## NaLiLu2O4 (I-4m2)
PBEsol results
polycrystalline shear modulus in the Voigt-Reuss-Hill approximation: 72.59 GPa
Young's modulus (Voigt–Reuss–Hill average): 181.1 GPa
elastic stiffness coefficient c11: 279.4 GPa
elastic stiffness coefficient c12: 107.6 GPa
elastic stiffness coefficient c13: 75.12 GPa
elastic stiffness coefficient c33: 118.2 GPa

## BAlP2 (P3m1)
PET-OMat-S (machine-learned potential) results
polycrystalline shear modulus in the Voigt-Reuss-Hill approximation: 74.74 GPa
Young's modulus (Voigt–Reuss–Hill average): 179.9 GPa
elastic stiffness coefficient c11: 179.7 GPa
elastic stiffness coefficient c12: 48.06 GPa
elastic stiffness coefficient c13: 41.10 GPa
elastic stiffness coefficient c33: 314.8 GPa

## TaTiMoP3 (P3m1)
PET-OMat-S (machine-learned potential) results
polycrystalline shear modulus in the Voigt-Reuss-Hill approximation: 109.2 GPa
Young's modulus (Voigt–Reuss–Hill average): 270.8 GPa
elastic stiffness coefficient c11: 251.8 GPa
elastic stiffness coefficient c12: 94.44 GPa
elastic stiffness coefficient c13: 132.7 GPa
elastic stiffness coefficient c33: 388.3 GPa

## ScGaN2 (P4/mmm), constrained to the ScInN2 lattice
PBE results
polycrystalline shear modulus in the Voigt-Reuss-Hill approximation: 75.75 GPa
Young's modulus (Voigt–Reuss–Hill average): 181.7 GPa
elastic stiffness coefficient c11: 259.6 GPa
elastic stiffness coefficient c12: -29.06 GPa
elastic stiffness coefficient c13: 79.46 GPa
elastic stiffness coefficient c33: 130.6 GPa

## Zn2Cd4Se3Te3 (P3m1)
PET-OMAD-S (machine-learned potential) results
polycrystalline shear modulus in the Voigt-Reuss-Hill approximation: 16.22 GPa
Young's modulus (Voigt–Reuss–Hill average): 43.63 GPa
elastic stiffness coefficient c11: 67.27 GPa
elastic stiffness coefficient c12: 37.62 GPa
elastic stiffness coefficient c13: 31.43 GPa
elastic stiffness coefficient c33: 87.26 GPa

## L12 PdCu3 (Pm-3m), constrained to the AuCu3 lattice
PET-MAD-S 1.6 (machine-learned potential) results
polycrystalline shear modulus in the Voigt-Reuss-Hill approximation: 44.26 GPa
Young's modulus (Voigt–Reuss–Hill average): 115.4 GPa
elastic stiffness coefficient c11: 132.9 GPa
elastic stiffness coefficient c12: 80.36 GPa
elastic stiffness coefficient c44: 62.76 GPa
Poisson's ratio (Hill): 0.303

## SnGeO4 (Cmmm)
MACE-MPA-0 (machine-learned potential) results
polycrystalline shear modulus in the Voigt-Reuss-Hill approximation: 103.2 GPa
Young's modulus (Voigt–Reuss–Hill average): 262.2 GPa

## Sc2GeSnO7 (Cm)
MACE-MPA-0 (machine-learned potential) results
polycrystalline shear modulus in the Voigt-Reuss-Hill approximation: 43.08 GPa
Young's modulus (Voigt–Reuss–Hill average): 115.1 GPa
Poisson's ratio (Hill): 0.336
speed of sound (longitudinal, polycrystalline): 6.369 km s⁻¹
polycrystalline transverse sound velocity: 3.165 km s⁻¹
θD from elastic constants: 440.8 K

## ZrSi7C8 (R3m)
SevenNet-l3i5 (machine-learned potential) results
polycrystalline shear modulus in the Voigt-Reuss-Hill approximation: 55.13 GPa
Young's modulus (Voigt–Reuss–Hill average): 150.5 GPa
elastic stiffness coefficient c11: 348.2 GPa
elastic stiffness coefficient c12: 121.4 GPa
elastic stiffness coefficient c13: 81.29 GPa
elastic stiffness coefficient c33: 408.0 GPa

## MoW2S9 (Cmmm)
PET-MAD-S 1.6 (machine-learned potential) results
polycrystalline shear modulus in the Voigt-Reuss-Hill approximation: 37.67 GPa
Young's modulus (Voigt–Reuss–Hill average): 97.55 GPa

## PbSiF6 (R-3)
SevenNet-0 (machine-learned potential) results
polycrystalline shear modulus in the Voigt-Reuss-Hill approximation: 12.53 GPa
Young's modulus (Voigt–Reuss–Hill average): 28.81 GPa
elastic stiffness coefficient c11: 27.82 GPa
elastic stiffness coefficient c12: -3.58 GPa
elastic stiffness coefficient c13: 12.54 GPa
elastic stiffness coefficient c33: 38.93 GPa

## TlGaAlSb3 (Imm2)
SevenNet-0 (machine-learned potential) results
polycrystalline shear modulus in the Voigt-Reuss-Hill approximation: 13.11 GPa
Young's modulus (Voigt–Reuss–Hill average): 35.72 GPa
Poisson's ratio (Hill): 0.363
speed of sound (longitudinal, polycrystalline): 3.306 km s⁻¹
polycrystalline transverse sound velocity: 1.534 km s⁻¹
θD from elastic constants: 160.2 K

## TaNb2C3 (Immm)
PET-OMat-S (machine-learned potential) results
polycrystalline shear modulus in the Voigt-Reuss-Hill approximation: 167.1 GPa
Young's modulus (Voigt–Reuss–Hill average): 421.5 GPa

## Cd4Hg3SeTe6 (R3m)
Stillinger-Weber (force field) results
polycrystalline shear modulus in the Voigt-Reuss-Hill approximation: 18.38 GPa
Young's modulus (Voigt–Reuss–Hill average): 48.39 GPa
elastic stiffness coefficient c11: 70.69 GPa
elastic stiffness coefficient c12: 31.69 GPa
elastic stiffness coefficient c13: 29.33 GPa
elastic stiffness coefficient c33: 73.49 GPa

## TiInO3 (R3c)
SevenNet-l3i5 (machine-learned potential) results
polycrystalline shear modulus in the Voigt-Reuss-Hill approximation: 41.80 GPa
Young's modulus (Voigt–Reuss–Hill average): 108.2 GPa
elastic stiffness coefficient c11: 145.1 GPa
elastic stiffness coefficient c12: 58.17 GPa
elastic stiffness coefficient c13: 60.78 GPa
elastic stiffness coefficient c33: 138.8 GPa

## In2GaAl2Sb5 (R3m)
PBE results
remark: doubtful
polycrystalline shear modulus in the Voigt-Reuss-Hill approximation: 22.06 GPa
Young's modulus (Voigt–Reuss–Hill average): 56.44 GPa
elastic stiffness coefficient c11: 73.35 GPa
elastic stiffness coefficient c12: 31.83 GPa
elastic stiffness coefficient c13: 22.05 GPa
elastic stiffness coefficient c33: 85.12 GPa

## cubic CsSnBr3 (Pm-3m)
CHGNet 0.3.0 (machine-learned potential) results
polycrystalline shear modulus in the Voigt-Reuss-Hill approximation: 1.45 GPa
Young's modulus (Voigt–Reuss–Hill average): 4.23 GPa
elastic stiffness coefficient c11: 25.12 GPa
elastic stiffness coefficient c12: 14.81 GPa
elastic stiffness coefficient c44: 0.38 GPa
Poisson's ratio (Hill): 0.461

## chalcopyrite AgInS2
PBE results
polycrystalline shear modulus in the Voigt-Reuss-Hill approximation: 16.05 GPa
Young's modulus (Voigt–Reuss–Hill average): 43.69 GPa
elastic stiffness coefficient c11: 64.70 GPa
elastic stiffness coefficient c12: 45.99 GPa
elastic stiffness coefficient c13: 46.22 GPa

## Rh
GFN1-xTB (tight binding) results
polycrystalline shear modulus in the Voigt-Reuss-Hill approximation: 85.83 GPa
Young's modulus (Voigt–Reuss–Hill average): 224.3 GPa
elastic stiffness coefficient c11: 298.1 GPa
elastic stiffness coefficient c12: 141.2 GPa
elastic stiffness coefficient c44: 91.15 GPa
Poisson's ratio (Hill): 0.307
measured: shear modulus = 150 GPa (fcc), Young's modulus = 379 GPa (293 K, low reliability), C11 = 413 GPa (single crystal), C12 = 194 GPa (fcc, 300 K), C44 = 184 GPa (single crystal), Poisson's ratio = 0.27

## h-BN (P63/mmc)
GFN1-xTB (tight binding) results
polycrystalline shear modulus in the Voigt-Reuss-Hill approximation: 79.68 GPa
Young's modulus (Voigt–Reuss–Hill average): 197.6 GPa
structural energy difference relative to the P-6m2 form: -0.34 meV per atom
measured: Young's modulus = 84.83 GPa (α, ceramic, 298 K, hot-pressed, parallel to pressing direction); BN (zincblende, F-43m): shear modulus = 410 GPa (ceramic, resonance ultrasound spectroscopy with micromechanics correction)

## InN
PBEsol results
remark: doubtful
polycrystalline shear modulus in the Voigt-Reuss-Hill approximation: 52.95 GPa
Young's modulus (Voigt–Reuss–Hill average): 140.6 GPa
elastic stiffness coefficient c11: 213.5 GPa
elastic stiffness coefficient c12: 109.2 GPa
elastic stiffness coefficient c13: 89.36 GPa
elastic stiffness coefficient c33: 223.5 GPa
measured: C12 = 104 GPa (298 K); InN (P63mc): C11 = 225 GPa (film, grazing-incidence inelastic x-ray scattering), C13 = 108 GPa (film, grazing-incidence inelastic x-ray scattering), C33 = 265 GPa (film, grazing-incidence inelastic x-ray scattering)

## NbRuIrCo (Pmmm)
MACE-MPA-0 (machine-learned potential) results
polycrystalline shear modulus in the Voigt-Reuss-Hill approximation: 126.4 GPa
Young's modulus (Voigt–Reuss–Hill average): 329.6 GPa
Poisson's ratio (Hill): 0.304
speed of sound (longitudinal, polycrystalline): 5.858 km s⁻¹
polycrystalline transverse sound velocity: 3.108 km s⁻¹
θD from elastic constants: 427.8 K

## NaMnH3 (Pm-3m)
SevenNet-0 (machine-learned potential) results
remark: not the ground state
polycrystalline shear modulus in the Voigt-Reuss-Hill approximation: 30.59 GPa
Young's modulus (Voigt–Reuss–Hill average): 77.68 GPa
maximum zone-centre phonon frequency ω_max of the modelled cell: 1584 1/cm
Poisson's ratio (Hill): 0.270
speed of sound (longitudinal, polycrystalline): 5.727 km s⁻¹
polycrystalline transverse sound velocity: 3.216 km s⁻¹

## antiperovskite Sc3BIn (Pm-3m)
MACE-MPA-0 (machine-learned potential) results
polycrystalline shear modulus in the Voigt-Reuss-Hill approximation: 50.92 GPa
Young's modulus (Voigt–Reuss–Hill average): 122.5 GPa
elastic stiffness coefficient c11: 151.4 GPa
elastic stiffness coefficient c12: 27.55 GPa
elastic stiffness coefficient c44: 44.68 GPa
Poisson's ratio (Hill): 0.203

## CdCo3O4 (Pm)
MACE-MPA-0 (machine-learned potential) results
remark: not the ground state
polycrystalline shear modulus in the Voigt-Reuss-Hill approximation: 34.40 GPa
Young's modulus (Voigt–Reuss–Hill average): 95.10 GPa

## anatase-type SnO2 (I41/amd)
PET-OMAD-S (machine-learned potential) results
polycrystalline shear modulus in the Voigt-Reuss-Hill approximation: 44.65 GPa
Young's modulus (Voigt–Reuss–Hill average): 121.9 GPa
elastic stiffness coefficient c11: 286.9 GPa
elastic stiffness coefficient c12: 72.41 GPa
elastic stiffness coefficient c13: 113.8 GPa
elastic stiffness coefficient c33: 195.3 GPa
measured: SnO2 (P42/mnm): shear modulus = 98 GPa (polycrystal, 293 K), Young's modulus = 263 GPa (298 K)

## BaPb3S2Se2 (R-3m)
PET-OMAD-S (machine-learned potential) results
polycrystalline shear modulus in the Voigt-Reuss-Hill approximation: 24.18 GPa
Young's modulus (Voigt–Reuss–Hill average): 62.12 GPa
elastic stiffness coefficient c11: 80.04 GPa
elastic stiffness coefficient c12: 27.47 GPa
elastic stiffness coefficient c13: 38.39 GPa
elastic stiffness coefficient c33: 63.99 GPa

## HfZrTaN3 (P-3m1)
MACE-MPA-0 (machine-learned potential) results
polycrystalline shear modulus in the Voigt-Reuss-Hill approximation: 102.2 GPa
Young's modulus (Voigt–Reuss–Hill average): 274.9 GPa
elastic stiffness coefficient c11: 431.8 GPa
elastic stiffness coefficient c12: 225.7 GPa
elastic stiffness coefficient c13: 239.6 GPa
elastic stiffness coefficient c33: 378.1 GPa

## LiCuHgI4 (P222)
MACE-MPA-0 (machine-learned potential) results
polycrystalline shear modulus in the Voigt-Reuss-Hill approximation: 5.46 GPa
Young's modulus (Voigt–Reuss–Hill average): 14.45 GPa

## SnGe3Si2N8 (Pm)
SevenNet-0 (machine-learned potential) results
polycrystalline shear modulus in the Voigt-Reuss-Hill approximation: 66.29 GPa
Young's modulus (Voigt–Reuss–Hill average): 175.4 GPa
Poisson's ratio (Hill): 0.323
Vickers hardness (empirical model): 10.01 GPa
speed of sound (longitudinal, polycrystalline): 7.314 km s⁻¹
polycrystalline transverse sound velocity: 3.741 km s⁻¹

## ScInGa2O6 (Cm)
MACE-MPA-0 (machine-learned potential) results
polycrystalline shear modulus in the Voigt-Reuss-Hill approximation: 34.97 GPa
Young's modulus (Voigt–Reuss–Hill average): 95.54 GPa
Poisson's ratio (Hill): 0.366
speed of sound (longitudinal, polycrystalline): 5.617 km s⁻¹
polycrystalline transverse sound velocity: 2.583 km s⁻¹
θD from elastic constants: 373.1 K

## wurtzite SiGe (P63mc)
PET-MAD-S 1.6 (machine-learned potential) results
polycrystalline shear modulus in the Voigt-Reuss-Hill approximation: 49.00 GPa
Young's modulus (Voigt–Reuss–Hill average): 122.1 GPa
structural energy difference relative to the Cm form: 24.93 meV per atom
Poisson's ratio (Hill): 0.246
Vickers hardness (empirical model): 7.400 GPa
speed of sound (longitudinal, polycrystalline): 6.104 km s⁻¹